According to HSE06, AlNa$_3$As$_2$ (space group Ibam) has a theoretical band-gap energy of 1.64 eV.
According to r2SCANh, In$_{16}$HgCa$_7$O$_{32}$ (space group P$\bar{4}$3m) (NM calculation) has a theoretical band-gap energy of 3.12 eV.
According to HSE06, BaZnO2 (space group Cmcm) has a theoretical band-gap energy of 3.87 eV.
According to r2SCANh, Sr$_{16}$Ge$_7$WO$_{32}$ (space group P1) has a theoretical band-gap energy of 2.69 eV.
According to HSE06, Nb$_3$TaLi$_4$O$_{12}$ (space group R3) has a theoretical band-gap energy of 5.13 eV. Measurements on LiNb0.75Ta0.25O3 (alloy, R3c) find a band gap of 4.1 eV (diffuse reflectance).
According to DD-r2SCANH with spin-orbit coupling, Al$_3$InAs$_4$ (space group P$\bar{4}$3m) has a theoretical band-gap energy of 2.26 eV.
According to HSE06, Ca$_2$K$_2$Si$_2$O$_7$ (space group C2/m) has a theoretical band-gap energy of 5.26 eV.
According to r2SCANh, Ta$_6$Ca$_4$O$_{19}$ (space group I23) has a theoretical band-gap energy of 4.16 eV.